Calculated properties

PBE+D3 gives rhombohedral AlPrO₃ (R3̄c) a ΔE_f of -3.32 eV atom⁻¹.

vdW-DF3-opt2 predicts that rock-salt YbSe (Fm-3m) has a ΔE_f of -1.99 eV atom⁻¹. In experiments on it, the formation enthalpy is -443.9 kJ/mol (298 K).

revPBE gives SrSn2Se4 (Fdd2) (remark: it relaxed far from the starting structure) a ΔE_f of -0.81 eV atom⁻¹.

HSE06+D3 gives K2AgVS4 (Fddd) a ΔE_f of -1.04 eV atom⁻¹.

LAK predicts that CdCl2-type MnCl₂ has a ΔE_f of -1.78 eV atom⁻¹. As measured, MnCl2 (R-3m) has a formation enthalpy of -111.6 kcal/mol, or -1.613 eV/atom (CdCl2 type).

LAK gives hexagonal MnLuO₃ (P6₃cm) a ΔE_f of -3.05 eV atom⁻¹.

HSE06 predicts that tetragonal AlInP₂ (I4̄2d) has a ΔE_f of -0.54 eV atom⁻¹.

revTPSS predicts that L21 TiRu₂Si has a ΔE_f of -0.96 eV atom⁻¹.

r2SCAN+rVV10, corrected for spin-orbit coupling predicts that orthorhombic Re₂P (Pnma) has a ΔE_f of -0.28 eV atom⁻¹.

PBEsol gives C15 ZrMo2 (Fd-3m) a ΔE_f of -0.13 eV atom⁻¹. Experiment gives it a formation enthalpy of -17.4 kJ/mol (powder, high-temperature direct synthesis calorimetry).

r2SCAN predicts that Eu3In2P4 (Pnnm) has a ΔE_f of -1.05 eV atom⁻¹.

RPBE predicts that PbCl2-type SnCl₂ (remark: it relaxed far from the starting structure) has a ΔE_f of -1.01 eV atom⁻¹. In the lab, SnCl2 (Pnma) shows a formation enthalpy of -325 kJ/mol (298 K).

MS2 gives cubic Tl₂O₃ (Ia3̄) a ΔE_f of -0.68 eV atom⁻¹. Measurements on it find a formation enthalpy of -390.6 kJ/mol (298 K).

HSE06 predicts that triclinic BaPdI₄O₁₂ (P1) has a ΔE_f of -0.61 eV atom⁻¹.

optB88-vdW gives spinel CdEr₂S₄ a ΔE_f of -1.80 eV atom⁻¹.

r2SCAN+rVV10, corrected for spin-orbit coupling predicts that Tl3PS4 (Pnma) has a ΔE_f of -0.46 eV atom⁻¹.